- LiAgSn2 (space group P-3m1), at 2 GPa: revTPSS density of states within about 0.2 eV of the Fermi level 0.373 states/eV per atom, mean Fermi velocity 10.02 10⁵ m/s
- tetragonal SrNi₂As₂ (space group No. 139), biaxially strained by +3% in the (001) plane: r2SCAN meta-GGA density of states within about 0.2 eV of the Fermi level 0.521 states/eV per atom, energy relative to the unstrained cell 10.68 meV/atom, mean in-plane stress, positive in tension 3.241 GPa
- Co3PdPt3 (space group R3): DFT (PBEsol) density of states within about 0.2 eV of the Fermi level 1.034 states/eV per atom, spin polarisation near the Fermi level -53.03 %, largest spin moment on one atom 1.862 μB
- hexagonal Sc₂Ga (space group No. 194): SCAN density of states within about 0.2 eV of the Fermi level 1.314 states/eV per atom
- TiTaC2 (space group R-3m): r2SCAN meta-GGA density of states within about 0.2 eV of the Fermi level 0.277 states/eV per atom
- hexagonal Si (space group No. 194): DFT (PBE) density of states within about 0.2 eV of the Fermi level 0.430 states/eV per atom
- RuNiCuAl (space group P4mm), +2% uniaxial strain along [001], other dimensions held: DFT (PBE) density of states within about 0.2 eV of the Fermi level 0.995 states/eV per atom, mean Fermi velocity 2.593 10⁵ m/s
- tetragonal Nb₂Se₅ (space group No. 139), under an applied pressure of 4 GPa: optB86b-vdW density of states within about 0.2 eV of the Fermi level 0.475 states/eV per atom
- orthorhombic MgMoO₃ (space group No. 63): DFT (PBEsol) density of states within about 0.2 eV of the Fermi level 0.593 states/eV per atom
- trigonal Si₂GeSn (space group No. 156), biaxially strained by -3% in the (0001) plane: DFT (PBEsol) density of states within about 0.2 eV of the Fermi level 0.283 states/eV per atom, energy relative to the unstrained cell 17.13 meV/atom, mean in-plane stress, positive in tension -3.699 GPa
- rutile MnO₂, shear strain of +2.25% between the [100] and [001] directions: DFT (PBEsol) density of states within about 0.2 eV of the Fermi level 0.247 states/eV per atom, largest spin moment on one atom 2.421 μB, energy relative to the unstrained cell 2.199 meV/atom, shear stress 3.461 GPa; vs observed: unstrained MnO2 (P42/mnm): ordered moment 2.34 μB (for Mn)
- monoclinic HfZrNi₂Si₄ (space group No. 6), biaxially strained by +1.5% in the (001) plane: DFT (PBEsol) density of states within about 0.2 eV of the Fermi level 0.310 states/eV per atom, energy relative to the unstrained cell 4.497 meV/atom, mean in-plane stress, positive in tension 3.404 GPa
- AgAl (space group P4/mmm): DFT (PBEsol) density of states within about 0.2 eV of the Fermi level 0.372 states/eV per atom, mean Fermi velocity 9.142 10⁵ m/s
- trigonal MoVC (space group No. 156), keeping the TaVC lattice: DFT-LDA density of states within about 0.2 eV of the Fermi level 0.514 states/eV per atom, mean Fermi velocity 4.388 10⁵ m/s
- AuCu3-type LaBi₃: DFT (PBEsol) (remark: doubtful) density of states within about 0.2 eV of the Fermi level 0.610 states/eV per atom, mean Fermi velocity 6.977 10⁵ m/s
- monoclinic TaMo₇ (space group No. 10): r2SCAN meta-GGA density of states within about 0.2 eV of the Fermi level 0.519 states/eV per atom
- trigonal Al₂Cu (space group No. 164), biaxially strained by +1% in the (0001) plane: DFT (PBE) density of states within about 0.2 eV of the Fermi level 0.232 states/eV per atom, mean Fermi velocity 10.23 10⁵ m/s
- hexagonal AlVN₂H (space group No. 187): DFT (PBE) density of states within about 0.2 eV of the Fermi level 0.194 states/eV per atom, spin polarisation near the Fermi level -26.71 %, largest spin moment on one atom 0.922 μB
- Eu2InAl3 (space group R-3m): SCAN (remark: doubtful) density of states within about 0.2 eV of the Fermi level 1.207 states/eV per atom, spin polarisation near the Fermi level 60.92 %
- In2NAs (space group R3m), -2% uniaxial strain along [0001]: DFT-LDA density of states within about 0.2 eV of the Fermi level 0.132 states/eV per atom
- tetragonal NiFe (space group No. 129), biaxially strained by -2% in the (110) plane: vdW-DF density of states within about 0.2 eV of the Fermi level 0.869 states/eV per atom, mean Fermi velocity 3.069 10⁵ m/s, spin polarisation near the Fermi level -51.62 %, largest spin moment on one atom 2.588 μB; vs observed: unstrained Fe0.5Ni0.5 (alloy, Fm-3m): ordered moment 2.6 μB (for Fe, neutron diffraction and magnetometry)
- PdBi (space group P63/mmc): LDA (VWN) density of states within about 0.2 eV of the Fermi level 0.479 states/eV per atom, mean Fermi velocity 8.579 10⁵ m/s
- orthorhombic HfTiSi₂ (space group No. 65): DFT (PBE) density of states within about 0.2 eV of the Fermi level 0.524 states/eV per atom
- rhombohedral Ti₂VTa₂C₅ (space group No. 166), under biaxial strain of +1.5% in the (0001) plane, other dimensions fixed: r2SCAN meta-GGA (remark: doubtful: the k-mesh, or the interpolation on it, may be too coarse) density of states within about 0.2 eV of the Fermi level 0.347 states/eV per atom
- orthorhombic HFeS₂ (space group No. 63): WC density of states within about 0.2 eV of the Fermi level 0.623 states/eV per atom, spin polarisation near the Fermi level -36.56 %, largest spin moment on one atom 0.595 μB
- orthorhombic Pt₄Pd₂GeSi₂ (space group No. 71): MS2 density of states within about 0.2 eV of the Fermi level 0.279 states/eV per atom
- V2Ir3Cu3 (space group P-4m2), at 20 GPa: PW91 density of states within about 0.2 eV of the Fermi level 0.936 states/eV per atom
- hexagonal InNbS₄ (space group No. 187), uniaxially strained by +3% along [112̄0]: optB88-vdW density of states within about 0.2 eV of the Fermi level 1.063 states/eV per atom, energy relative to the unstrained cell 3.615 meV/atom, uniaxial stress, positive in tension 1.914 GPa
- CaSi2 (space group I41/amd), on the lattice of LaSi2: DFT (PBEsol) density of states within about 0.2 eV of the Fermi level 0.283 states/eV per atom, Drude plasma energy (mean over directions) 4.019 eV, Drude plasma energy (in the basal plane) 4.405 eV, Drude plasma energy (along c) 3.108 eV, resistivity times mean free path, ρλ (mean over directions) 21.50 10⁻¹⁶ Ω m², resistivity times mean free path, ρλ (in the basal plane) 18.59 10⁻¹⁶ Ω m²
- antiperovskite Sc3BIn (space group Pm-3m): DFT (PBE) density of states within about 0.2 eV of the Fermi level 0.957 states/eV per atom
- cubic Laves phase YAl₂, keeping the CaAl₂ lattice: DFT-LDA density of states within about 0.2 eV of the Fermi level 0.607 states/eV per atom
- HfAl (space group P-6m2): DFT (PBE) density of states within about 0.2 eV of the Fermi level 1.114 states/eV per atom, mean Fermi velocity 3.717 10⁵ m/s